Simulation summary

Task: estimate the Stillinger-Weber (force field) result for Hg1 Se2 Te2 Zn3 (Pmm2, No. 25) (+1% (001) biaxial strain).
Answer: volume 27 Å³/atom

Task: estimate the PBE+U result for Gd3Ag2ZnGa8 (Immm).
Answer: largest spin moment on one atom 6.970 μB

Task: estimate the rev-vdW-DF2 result for a two-dimensional structure of Ge2 Se1 Sn2 Te3 (both in-plane lattice constants changed by +1.6%).
Answer: mean distance to the nearest neighbour 2.789 Å, height between the outermost atoms 8.720 Å, shortest distance from Se to its first shell of neighbours 2.732 Å and longest distance from Se to its first shell of neighbours 2.887 Å

Task: estimate the GW (G₀W₀@PBE) result for Ge1 Si2 (P3̄m1, No. 164) (uniaxial strain ∥ [11̄00]: -1.2%) (remark: doubtful: the k-points may have missed a band edge, or a crossing of bands).
Answer: computed band gap 0.9 eV

Task: estimate the DFT-PBE result for La1 O6 Rb1 Sr1 Te1 (F4̄3m, No. 216) (remark: doubtful).
Answer: hole mass (harmonic mean over directions) 2.011 m_e

Task: estimate the DFT-PBEsol result for Si3C2Ge (I-4m2).
Answer: lattice constant a 3.261 Å, lattice constant c 14.80 Å, density 3.817 g/cm³, mean distance to the nearest neighbour 1.989 Å, shortest distance from Ge to its first shell of neighbours 2.317 Å and longest distance from Ge to its first shell of neighbours 2.317 Å

Q: What does PET-OMat-S (machine-learned potential) give for As2 Ga1 In1 (P3m1, No. 156) ((101̄0)-plane biaxial strain: -3%, cell clamped out of plane) (remark: without LO-TO splitting)?
A: The top optical phonon is 252 cm-1.

Q: What does DFT-PBE give for Al1 Ga1 In2 Sb4 (Cm, No. 8) (+3% (001) biaxial strain)?
A: The longest distance from Al to its first shell of neighbours is 2.767 Å and the strain normal to the (001) plane is -2.354 %.

Q: What does PET-MAD-S 1.6+D3(BJ) (machine-learned potential) give for HfSn3S7Se (P3m1)?
A: The energy of formation is -0.9 eV/atom.

Q: What does AM05 give for Co2 Mn2 N1 (P4/mmm, No. 123) (-2% (110) biaxial strain)?
A: The density of states within about 0.2 eV of the Fermi level is 1.317 states/eV per atom, the spin polarisation near the Fermi level is 15.34 % and the largest spin moment on one atom is 1.762 μB.

In the lab, GaSe (P63mc) shows a hole mass of 1.17 m_e (film, 3 layers, in the basal plane, room-temperature ARPES).
Task: estimate the DFT-r2SCAN result for delta-GaSe (P63mc).
Answer: hole mass (harmonic mean over directions) 0.309 m_e

Task: estimate the PET-OMat-S (machine-learned potential) result for delta′-dititanium nitride ((100)-plane biaxial strain: -1.5%, cell clamped out of plane).
Answer: energy relative to the unstrained cell 7.776 meV/atom and mean in-plane stress, positive in tension -6.701 GPa

Task: estimate the HSE06@PBE result for C5 Ge1 Si4 (P3m1, No. 156) ((0001)-plane biaxial strain: +1%, cell clamped out of plane).
Answer: computed smallest direct gap 3.781 eV

When SrTiO3 (Pm-3m) is measured, the volume is 11.91 Å³/atom (diffraction).
Task: estimate the DFT-r2SCAN result for cubic strontium titanium trioxide (Pm3̄m, No. 221).
Answer: volume 12 Å³/atom

Task: estimate the PET-MAD-S 1.6 (machine-learned potential) result for MoAl2 (I4/mmm).
Answer: lowest optical phonon at the zone centre (negative if imaginary) 263.2 cm⁻¹

Q: What does DFT-PBE give for O5 Sb1 Ta1 (Pm, No. 6)?
A: The hole mass (harmonic mean over directions) is 2.056 m_e.

Task: estimate the MACE-MPA-0+D3(BJ) (machine-learned potential) result for Bi1 O3 Sc1 (R3c, No. 161) (remark: without LO-TO splitting).
Answer: top optical phonon 639 cm-1

Task: estimate the DFT-PBE result for Sn3SiO8 (R-3) (-3% biaxial strain in the (10-10) plane).
Answer: computed smallest direct gap 1.397 eV

Task: estimate the GFN1-xTB (tight binding) result for alpha-trisilicon tetranitride (-2.4% (0001) biaxial strain).
Answer: energy relative to the unstrained cell 14.57 meV/atom and mean in-plane stress, positive in tension -8.584 GPa

Q: What does DFT-r2SCAN give for Ba1 Hf2 O6 Sr1 (Pmm2, No. 25) (+2% (100) biaxial strain)?
A: The volume is 15 Å³/atom.

In experiments on GaSb (sphalerite, F-43m), the density is 5.619 g/cm³.
Task: estimate the DFT-PBEsol result for wurtzite gallium(III) antimonide.
Answer: lattice constant a 4.308 Å, lattice constant c 7.098 Å, density 5.576 g/cm³, mean distance to the nearest neighbour 2.643 Å, shortest distance from Sb to its first shell of neighbours 2.643 Å and longest distance from Sb to its first shell of neighbours 2.655 Å

Q: What does rev-vdW-DF2 give for C5 Ge2 Si5 (P3m1, No. 156)?
A: The energy of formation is 0.8 eV/atom.

Task: estimate the TPSS result for Al1 Ga2 In1 P4 (Cm, No. 8).
Answer: hole mass (harmonic mean over directions) 0.236 m_e

Task: estimate the mBJ result for Ga4 Mg1 O8 Zn1 (F4̄3m, No. 216) (remark: doubtful).
Answer: hole mass (harmonic mean over directions) 1.528 m_e